First-principles data

CrFe2Al [Fm-3m] / SevenNet-l3i5 (machine-learned potential) / longitudinal sound velocity v_l (polycrystalline): 6.310 km/s / polycrystalline shear wave velocity: 2.917 km/s / θ_D from elastic constants: 434.8 K
CuCoAl [Pmmm], on the lattice of CuRhAl / DFT (PBEsol) / longitudinal sound velocity v_l (polycrystalline): 4.952 km/s / polycrystalline shear wave velocity: 2.934 km/s / θ_D from elastic constants: 386.3 K
Hg4SeS3 [P-43m] / PET-OMat-S (machine-learned potential) / longitudinal sound velocity v_l (polycrystalline): 3.121 km/s / polycrystalline shear wave velocity: 1.550 km/s / θ_D from elastic constants: 170.7 K
zincblende magnesium telluride / CHGNet 0.3.0 (machine-learned potential) / longitudinal sound velocity v_l (polycrystalline): 4.198 km/s / polycrystalline shear wave velocity: 1.219 km/s / θ_D from elastic constants: 127.1 K
B4P2AsSb [Pmm2] / DFT-LDA / longitudinal sound velocity v_l (polycrystalline): 8.283 km/s / polycrystalline shear wave velocity: 5.330 km/s / θ_D from elastic constants: 737.7 K
Cu3Ni [Pm-3m] / EAM (force field) / longitudinal sound velocity v_l (polycrystalline): 4.900 km/s / polycrystalline shear wave velocity: 2.618 km/s / θ_D from elastic constants: 384.5 K
AgSbO3 [Fd-3m] / PET-MAD-S 1.6+D3(BJ) (machine-learned potential) / longitudinal sound velocity v_l (polycrystalline): 5.889 km/s / polycrystalline shear wave velocity: 3.207 km/s / θ_D from elastic constants: 446.7 K
B2 TiRu [Pm-3m] / PET-MAD-S 1.6 (machine-learned potential) / longitudinal sound velocity v_l (polycrystalline): 5.977 km/s / polycrystalline shear wave velocity: 3.475 km/s / θ_D from elastic constants: 470.6 K
RuGe [Pm-3m] / MACE-MPA-0 (machine-learned potential) / longitudinal sound velocity v_l (polycrystalline): 5.921 km/s / polycrystalline shear wave velocity: 2.849 km/s / θ_D from elastic constants: 397.1 K
Zr3Al [Pm-3m] / EAM (force field) / longitudinal sound velocity v_l (polycrystalline): 4.545 km/s / polycrystalline shear wave velocity: 2.015 km/s / θ_D from elastic constants: 240.3 K
wurtzite SiGe [P63mc] / DFT-LDA / longitudinal sound velocity v_l (polycrystalline): 6.444 km/s / polycrystalline shear wave velocity: 3.910 km/s / θ_D from elastic constants: 469.5 K
Mg3ZnSe4 [Pm-3m] / DFT (PBEsol) / longitudinal sound velocity v_l (polycrystalline): 5.135 km/s / polycrystalline shear wave velocity: 2.987 km/s / θ_D from elastic constants: 364.9 K
cubic perovskite cesium lead fluoride / MACE-MPA-0 (machine-learned potential) / longitudinal sound velocity v_l (polycrystalline): 3.302 km/s / polycrystalline shear wave velocity: 1.743 km/s / θ_D from elastic constants: 202.1 K
NbRu2Ag [Fm-3m] / SevenNet-l3i5 (machine-learned potential) / longitudinal sound velocity v_l (polycrystalline): 5.026 km/s / polycrystalline shear wave velocity: 1.859 km/s / θ_D from elastic constants: 249.1 K
Ga4AlAs5 [I-4] / DFT (PBEsol) / longitudinal sound velocity v_l (polycrystalline): 5.045 km/s / polycrystalline shear wave velocity: 2.919 km/s / θ_D from elastic constants: 340.5 K
AlNaCs2Cl6 [Fm-3m] / PET-OMat-S+D3(BJ) (machine-learned potential) / longitudinal sound velocity v_l (polycrystalline): 3.654 km/s / polycrystalline shear wave velocity: 2.099 km/s / θ_D from elastic constants: 231.2 K
NbZr3N4 [Pm-3m] / SevenNet-l3i5 (machine-learned potential) / longitudinal sound velocity v_l (polycrystalline): 7.419 km/s / polycrystalline shear wave velocity: 3.938 km/s / θ_D from elastic constants: 573.0 K
B2 MgAg / PET-OMAD-S (machine-learned potential) / longitudinal sound velocity v_l (polycrystalline): 4.075 km/s / polycrystalline shear wave velocity: 2.089 km/s / θ_D from elastic constants: 267.6 K
AgS3 [Im-3m] / PET-OMat-S (machine-learned potential) / longitudinal sound velocity v_l (polycrystalline): 4.582 km/s / polycrystalline shear wave velocity: 2.432 km/s / θ_D from elastic constants: 311.9 K
zinc-blende silicon carbide / vdW-DF-cx / longitudinal sound velocity v_l (polycrystalline): 12.21 km/s / polycrystalline shear wave velocity: 7.743 km/s / θ_D from elastic constants: 1155 K [lab value: longitudinal speed of sound = 11.2 km/s (cubic), Debye temperature = 1200 K (3C); SiC (phase not stated): transverse speed of sound = 7485 m/s (ceramic)]
L12 titanium trialuminide [Pm-3m] / PET-OMat-S (machine-learned potential) / longitudinal sound velocity v_l (polycrystalline): 7.420 km/s / polycrystalline shear wave velocity: 4.357 km/s / θ_D from elastic constants: 573.7 K [lab value: TiAl3 (I4/mmm): Debye temperature = 681 K (single crystal, 295 K, from elastic constants, ultrasonic velocities)]
2H-silver, relaxed from hcp / DFT-LDA / longitudinal sound velocity v_l (polycrystalline): 4.125 km/s / polycrystalline shear wave velocity: 1.890 km/s / θ_D from elastic constants: 250.0 K [lab value: Ag (Fm-3m): longitudinal speed of sound = 3704 m/s, or 3.704 km/s (293 K), transverse speed of sound = 1.59 km/s (polycrystal, 293 K); Ag (fcc, Fm-3m): Debye temperature = 215 K]
pyrite-type iridium oxide / r2SCAN meta-GGA / longitudinal sound velocity v_l (polycrystalline): 6.468 km/s / polycrystalline shear wave velocity: 3.501 km/s / θ_D from elastic constants: 545.7 K
rock-salt GaAs [Fm-3m] / GFN1-xTB (tight binding) / longitudinal sound velocity v_l (polycrystalline): 3.920 km/s / polycrystalline shear wave velocity: 1.776 km/s / θ_D from elastic constants: 221.0 K [lab value: GaAs (F-43m): longitudinal speed of sound = 5.12 km/s, transverse speed of sound = 3.35 km/s (300 K); GaAs (phase not stated): Debye temperature = 345 K (listed as high-temperature value)]